Q: What does r²SCAN give for the (11$\bar{2}$0) face of CuPt-type In$_{0.5}$Al$_{0.5}$P (4.0 Å thick film)?
A: The ionization potential is 6.0 eV.

Task: estimate the HSE06@PBE result for δ-gallium selenide.
Answer: computed band gap 1.5 eV
As measured, GaSe (P63mc) has a band gap of 3.5 eV (film, 1 layer, 77 K, scanning tunnelling spectroscopy).

Q: What does DFT-LDA give for the (100) face of LaRhGe$_{3}$ (#107) (8.9 Å thick film) (remark: doubtful: it includes the strain energy of another functional's geometry)?
A: The surface energy is 1.3 J/m².

Q: What does rSCAN give for a thin film exposing the (110) face of tantalum carbide (TaC) (thickness ≈ 8 Å, W substituted for the outermost Ta)?
A: The computed band gap is 0.0 eV.

Q: What does GGA-PBEsol give for the neutral oxygen vacancy ($\mathrm{V_{O}}$) (site 1 of 4) in ordered Zr$_{0.25}$Ti$_{0.75}$O$_{2}$ (#3) (24-site supercell, all Δμ = 0 relative to the elemental phases)?
A: The formation energy is 5.7 eV.

Task: estimate the PET-OMat-S (machine-learned potential) result for ordered Sn$_{0.5}$Ge$_{0.5}$Te$_{0.25}$Se$_{0.75}$ (#8).
Answer: bulk modulus 30 GPa

Q: What does GGA-PBE give for substitutional vanadium on the tungsten site in tetragonal tungsten disilicide (11.1% V-doped)?
A: The lattice constant a is 3.222 Å, the lattice constant c is 7.873 Å, the mean distance from the doped site to its 10 nearest neighbours is 2.600 Å and the change in volume per atom is -0.605 %.

Task: estimate the revPBE+D3(BJ) result for the (110) surface of rock-salt SrS (Fm-3m) (12.7 Å film).
Answer: ionization potential 4.0 eV

Task: estimate the GGA-PBEsol result for the (11$\bar{2}$0) face of ordered ZnS$_{0.5}$Se$_{0.5}$ (#156) (7.8 Å thick film).
Answer: ionization potential 6.0 eV

Q: What does HSE give for the (10$\bar{1}$0) face of Mg$_{2}$ZnO$_{3}$ (#164) (10.4 Å thick film)?
A: The electron affinity is 3.7 eV.

Q: What does PBEsol+D3(BJ) give for α-silicon nitride (remark: doubtful: it includes the strain energy of another functional's geometry)?
A: The formation energy is -1.4 eV per atom.
As measured, it has a formation enthalpy of -828.9 kJ/mol (α).

Task: estimate the GGA-PBE result for ordered Ga$_{0.5}$Al$_{0.5}$As$_{0.5}$Sb$_{0.5}$ (#156).
Answer: lattice constant a 4.224 Å and lattice constant c 13.89 Å

Q: What does DFT-LDA give for a neutral C vacancy in TaNbC2 (R-3m) (28-atom cell)?
A: The density of states within about 0.4 eV of the Fermi level is 0.354 states/eV per atom.

Q: What does r2SCAN+D3(BJ) give for a 2D sheet of CdI2-type tin diselenide (number of layers: 3)?
A: The ionization potential is 6.3 eV.

Q: What does GGA-PBE give for Cu5NiO8 (R-3m)?
A: The net magnetic moment is 0.3 μB per atom.

Task: estimate the r²SCAN result for the (010) face of Cd$_{3}$S$_{2}$Se (#44) (18.8 Å thick film).
Answer: surface energy 0.5 J/m²